PET-OMat-S (machine-learned potential) predicts that ordered Sc0.25Ga0.25Al0.5N (P3m1) (under 6 GPa) has a volume of 11.5 Å³ per atom. PBEsol+DMFT gives Mg2LiNi (P4/mmm) (constrained to the Mg2PdNi lattice) a largest lasting moment of a d shell in the paramagnet of 0.051 μB, a largest instantaneous moment of a d shell of 0.838 μB and a mass enhancement of the quasiparticles of 1.118. HLE16 predicts that Mg4CdZnO6 (P-3m1) (remark: doubtful) has a hole mass (harmonic mean over directions) of 1.497 m_e. r2SCAN meta-GGA gives Ta4Nb4NiPd3 (I4mm) (under 6 GPa) a lattice constant a of 4.590 Å, a lattice constant c of 18.36 Å, a density of 12.65 g/cm³, a mean distance to the nearest neighbour of 2.699 Å, a shortest distance from Nb to its first shell of neighbours of 2.770 Å and a longest distance from Nb to its first shell of neighbours of 3.273 Å. DFT (PBEsol) predicts that CrSnO4 (P2_13) (constrained to the WSnO4 lattice) (remark: without LO-TO splitting) has a highest zone-center phonon of 897 cm⁻¹. r2SCAN+D4 gives Cs2ThBr6 (P-3m1) a mean electronic relative permittivity of 3.074, a long-wavelength refractive index (mean over directions) of 1.753 and a birefringence (extraordinary less ordinary index) of -0.027. DFT (PBEsol) gives ordered Sc0.5In0.25Al0.25N (Pm) a volume of 13.3 Å³ per atom. PET-OMAD-S (machine-learned potential) predicts that SrMgZn2Ge2 (P-3m1) has a volume of 20.1 Å³ per atom. r2SCAN meta-GGA predicts that ordered W0.5Mo0.5Pt (Pmmm) (constrained to the WMoRh2 lattice) has a density of states within about 0.2 eV of the Fermi level of 0.879 states/eV per atom, a Drude plasma energy (mean over directions) of 6.049 eV and a resistivity times mean free path, ρλ (mean over directions) of 7.436 10⁻¹⁶ Ω m². rVV10 gives Ti3S2Te4 (P3m1) a lowest optical phonon at the zone centre (negative if imaginary) of 20.03 cm⁻¹. DFT-LDA predicts that BaAgZn2Ga (Imm2) (under 4 GPa) has a density of states within about 0.2 eV of the Fermi level of 0.477 states/eV per atom. PET-OMat-S (machine-learned potential) predicts that TiZr2Zn3 (P4/mmm) has a lowest optical phonon at the zone centre (negative if imaginary) of 101.6 cm⁻¹. HSE06 hybrid DFT predicts that Sc2PtGa3 (P3m1) has a formation energy of -0.91 eV per atom. PBE0-1/3 gives ordered In0.5Ga0.5N (R3m) a calculated band gap of 2.55 eV. Measurements on In0.5Ga0.5N (alloy, wurtzite, P63mc) find a band gap of 1.75 eV (film, 295 K, optical absorption). BEEF-vdW gives SrMgSi3 (I-4m2) (constrained to the SrMgAl3 lattice) a calculated band gap of 0.00 eV. HSE06 hybrid DFT predicts that InSnSb (P3m1) (-1.5% uniaxial deformation along [0001]) (remark: without LO-TO splitting) has a highest zone-center phonon of 128 cm⁻¹.